Calculations on AgPd10Zn (C2/m, monoclinic) with GGA-PBEsol yield an energy of formation of -0.1 eV/atom.

Calculations on RuAl2 (Fm-3m) with HSE yield a lowest optical phonon at the zone centre (negative if imaginary) of 253.7 cm⁻¹.

Calculations on F6LiNaZr (P312, trigonal) with HSE yield an elastic constant C33 of 38.34 GPa, an elastic constant C44 of 15.58 GPa, a Poisson's ratio (Hill average) of 0.275, a longitudinal speed of sound in a polycrystal of 4.085 km/s, a transverse speed of sound in a polycrystal of 2.277 km/s and an elastic Debye temperature of 315.4 K.

With r²SCAN, we obtain for Au3InSb2 (I4/mmm, tetragonal) ([100], [001] shear strain component = +5.4%) a mean distance to the nearest neighbour of 2.782 Å, a shortest distance from Au to its first shell of neighbours of 2.743 Å and a longest distance from Au to its first shell of neighbours of 3.017 Å.

Calculations on palladium(II) selenide (P42/mmc, tetragonal) (external pressure of 3 GPa) with GGA-PBEsol yield a density of states within about 0.2 eV of the Fermi level of 0.301 states/eV per atom, a mean Fermi velocity of 2.680 10⁵ m/s, a Drude plasma energy (mean over directions) of 1.672 eV, a Drude plasma energy (in the basal plane) of 1.465 eV, a Drude plasma energy (along c) of 2.023 eV and a resistivity times mean free path, ρλ (mean over directions) of 58.32 10⁻¹⁶ Ω m².

Calculations on MgTl2SiSe4 (I-42m) (-1% biaxial strain in the (001) plane) with PET-OMAD-S (machine-learned potential) yield a volume of 25 Å³/atom.

With rev-vdW-DF2, we obtain for Hf2PtS4Se2 (P3m1, trigonal) a volume of 22 Å³/atom.

With r²SCAN, we obtain for IrPtSi2 (Pmc21, orthorhombic) a phonon-limited resistivity at 300 K of 23 μΩ cm.

Calculations on Bi2STeSe (P2/m) with HSE yield a calculated smallest direct gap of 0.692 eV.

With GGA-PBEsol, we obtain for KHBr2 (C2/c) (on the lattice of KHI2) a lowest optical phonon at the zone centre (negative if imaginary) of -37.36 cm⁻¹, a mean electronic relative permittivity of 2.345 and a long-wavelength refractive index (mean over directions) of 1.532.

With r²SCAN, we obtain for Ge2HgNiY (I-4m2, tetragonal) (+2.25% biaxial strain parallel to (001)) a strain normal to the (001) plane of -2.302 %.

With PET-OMat-S (machine-learned potential), we obtain for La2NiPd (P4/mmm, tetragonal) a lowest optical phonon at the zone centre (negative if imaginary) of 35.73 cm⁻¹.

With HISS+SOC, we obtain for AgF3Na2 (Immm, orthorhombic) a calculated band gap of 4.3 eV.

Calculations on O9Pb3Ti2Zr (P4mm, tetragonal) with MACE-MPA-0 (machine-learned potential) yield an elastic constant C44 of 7.92 GPa, a Poisson's ratio (Hill average) of 0.339, a longitudinal speed of sound in a polycrystal of 3.612 km/s, a transverse speed of sound in a polycrystal of 1.783 km/s and an elastic Debye temperature of 243.0 K.

With rev-vdW-DF2, we obtain for Bi2Hf3P2Ti (P3m1, trigonal) a volume of 21 Å³/atom.

With optB86b-vdW, we obtain for rubidium cadmium chloride (P63/mmc, hexagonal) a calculated smallest direct gap of 3.511 eV.

Calculations on Ba3CaSi8 (R32, rhombohedral) with GGA-PBEsol yield a transverse speed of sound in a polycrystal of 2.910 km/s and an elastic Debye temperature of 335.4 K.

Calculations on alpha-silver aluminate with DD-RSH-CAM yield a calculated band gap of 3.4 eV. Experimentally, it has a band gap of 3.2 eV (3-layer polytype, powder, diffuse reflectance).

With LDA, we obtain for B2Ba2O6Sr (R-3m, rhombohedral) a hole mass (harmonic mean over directions) of 1.601 m_e, a shear modulus (Hill average) of 35.08 GPa, a Young's modulus (Hill average) of 93.22 GPa, an elastic constant C11 of 190.7 GPa and an elastic constant C12 of 89.82 GPa.

With GGA-PBEsol, we obtain for Mo2PtTi2 (I4/mmm, tetragonal) a volume of 15 Å³/atom.

Calculations on gallium arsenate (I-4, tetragonal) with SevenNet-0 (machine-learned potential) (remark: without LO-TO splitting) yield a top optical phonon of 859 cm-1.

Calculations on In4Sb3P (Cm) with r²SCAN yield a lowest optical phonon at the zone centre (negative if imaginary) of 30.84 cm⁻¹.

With vdW-DF-cx, we obtain for Ge3SiTi4Zr4 (I4mm, tetragonal) (remark: doubtful: it includes the strain energy of another functional's geometry) an energy of formation of -0.8 eV/atom.

With GGA-PBEsol, we obtain for LiTiCu4 (F-43m) (on the lattice of LiZrCu4) a density of states within about 0.2 eV of the Fermi level of 0.787 states/eV per atom.